DFT results

H6NaPrRu (P4/nmm, no. 129) by PET-OMat-S (machine-learned potential) -> B_0 39 GPa
Al4Co5 (I4/mmm), on the lattice of Fe4Co5 by MACE-MPA-0 (machine-learned potential) -> elastic constant C11 63.49 GPa, elastic constant C12 320.6 GPa, elastic constant C13 160.0 GPa, elastic constant C33 272.1 GPa, elastic constant C44 140.2 GPa
beta1-Cu3Al (Fm-3m), +1% uniaxial strain along [111] by r²SCAN -> average volume per atom 12 Å3/atom
Al2Cd2S4Se (P-3m1, no. 164) by HSE06+D3(BJ) -> calculated E_g^dir 1.477 eV
CMgTi2 (R-3m, no. 166) by vdW-DF-cx (remark: doubtful: it includes the strain energy of another functional's geometry) -> formation energy -0.5 eV atom⁻¹
Ag3Ca4Ge (R-3m, no. 166), -0.8% axial strain in the [11-20] direction by r²SCAN -> lattice constant c 25.69 Å, calculated density 4.710 g/cm³, mean NN distance 3.114 Å, shortest Ge nearest-neighbour distance 3.128 Å, longest center-to-vertex distance in the Ge coordination polyhedron 3.148 Å, avg. transverse strain ε_T 0.214 %
CrN6NbW4 (P-6m2, no. 187), without spin polarization by LDA -> D(E) averaged from about 0.4 eV below to about 0.4 eV above E_F 0.588 states/eV per atom
Mg2Zn3Se5 (Imm2) by HSE06 -> formation energy -1.1 eV atom⁻¹
Cu2Ge4VZr (P4mm, no. 99) by HSE12s -> calculated E_gap 0.0 eV
C2F6S2Se6Zn (R-3, no. 148) by LDA -> D(E) averaged from about 0.4 eV below to about 0.4 eV above E_F 0.144 states/eV per atom
CoIrTa (Pmm2, no. 25) by PBEsol -> formation energy -0.4 eV atom⁻¹
Al5N3As2 (C2) by TASK (remark: doubtful) -> effective mass of electrons 0.29 m0
F4Tl2V (I4/mmm, no. 139) by BEEF-vdW (remark: doubtful: it includes the strain energy of another functional's geometry) -> formation energy -2.2 eV atom⁻¹
Br2CsH (I4/mcm, no. 140) by HSE06 -> calculated E_gap 5.7 eV
GaNi3Se8V (R3m, no. 160) by PBEsol -> calculated E_gap 0.0 eV
FePtSc4 (P4/mmm, no. 123) by BEEF-vdW -> average volume per atom 20 Å3/atom
Zr2PdAg3Al2 (P3m1) by r²SCAN+rVV10 -> formation energy -0.3 eV atom⁻¹
BP (boron phosphide) (P63/mmc, no. 194), (0001) in-plane biaxial strain of -0.75% by r²SCAN+rVV10 -> length of lattice vector a 3.175 Å, lattice constant c 7.901 Å, calculated density 2.011 g/cm³, mean NN distance 1.833 Å, shortest P nearest-neighbour distance 1.833 Å, longest center-to-vertex distance in the P coordination polyhedron 1.833 Å [experiment: unstrained BP (cubic, F-43m): density 2.9 g/cm³ (298 K)]
Nb3Pt4Si4W (Pm, no. 6) by MS0 -> D(E) averaged from about 0.4 eV below to about 0.4 eV above E_F 0.510 states/eV per atom
Pt2S5SeTi (Cm, no. 8), -0.75% axial strain in the [100] direction by rev-vdW-DF2 -> strain energy 0.160 meV atom⁻¹, uniaxial stress (tension positive) -0.230 GPa
F6MgMnRb2 (Fm-3m, no. 225), (111)-layered antiferromagnetic order by TPSSh -> calculated E_gap 5.2 eV
B2CU (R-3m, no. 166) by PBEsol (remark: without LO-TO splitting) -> highest phonon wavenumber at q = 0 (without LO–TO splitting) 1371 cm-1
Au3Co2Cu5Fe2 (Cm, no. 8), in the Fe2Co2Ni5Au3 lattice by r²SCAN -> magnetic moment 0.8 μ_B/atom
AsB6NP4 (P3m1, no. 156), at p = 5 GPa by HSE06 -> calculated E_gap 1.1 eV
BaAgAl6 (P4/mmm) by r²SCAN -> calculated density 3.928 g/cm³, mean NN distance 2.761 Å, length of lattice vector a 4.537 Å, lattice constant c 8.360 Å, average distance from the Al site to its 5 nearest neighbors 2.698 Å
MnSiSn5V2 (C2, no. 5), (001) in-plane biaxial strain of +2.4% by r²SCAN -> D(E) averaged from about 0.2 eV below to about 0.2 eV above E_F 0.617 states/eV per atom, electron spin polarization in an energy window around E_F 6.79 %, maximum atom-resolved spin moment 3.645 Bohr magnetons, strain energy 1.933 meV atom⁻¹, mean in-plane stress (negative in compression) 0.647 GPa
BiFeO3 (P4mm) by LDA+U -> average volume per atom 13 Å3/atom [experiment: BiFeO3 (R3c): volume 12.47 Å³/atom (295 K, diffraction)]
Zn2GeO4 (R-3) by r²SCAN (remark: without LO-TO splitting) -> highest phonon wavenumber at q = 0 (without LO–TO splitting) 798 cm-1 [experiment: highest zone-centre phonon 802 cm⁻¹ (micro-Raman)]
FeHfZn4 (F-43m, no. 216) by mBEEF -> calculated E_g^dir 0.432 eV
Al4CoIr5 (P4/mmm, no. 123) by OFR2 -> magnetic moment 0.3 μ_B/atom
Mg3N4PbSr (Cm, no. 8) by r²SCAN -> Debye temperature from elastic wave velocities 374.4 K
MnRu3V2 (P4/mmm, no. 123) by mBEEF (remark: not the ground state) -> D(E) averaged from about 0.2 eV below to about 0.2 eV above E_F 0.552 states/eV per atom, electron spin polarization in an energy window around E_F 43.09 %, maximum atom-resolved spin moment 3.799 Bohr magnetons